Simulation summary

Q: What does rVV10 give for thiourea (CH₄N₂S) in Pnma, no. 62?
A: The atomic volume is 11 Å^3/atom.
Experimentally, it has a volume of 11.27 Å³/atom (diffraction).

Q: What does PBEsol give for TiNi₃ in P6₃/mmc, no. 194?
A: The atomic volume is 11 Å^3/atom.

Q: What does MACE-MPA-0 (machine-learned potential) give for ordered Hf₀.₅Zr₀.₂₅Ti₀.₂₅O₂ in P-42m, no. 111 (biaxially strained by -1% in the (001) plane)?
A: The atomic volume is 11 Å^3/atom.

Task: estimate the r2SCAN result for Fe5Ge2 in C2/m (spins ferromagnetic).
Answer: atomic volume 12 Å^3/atom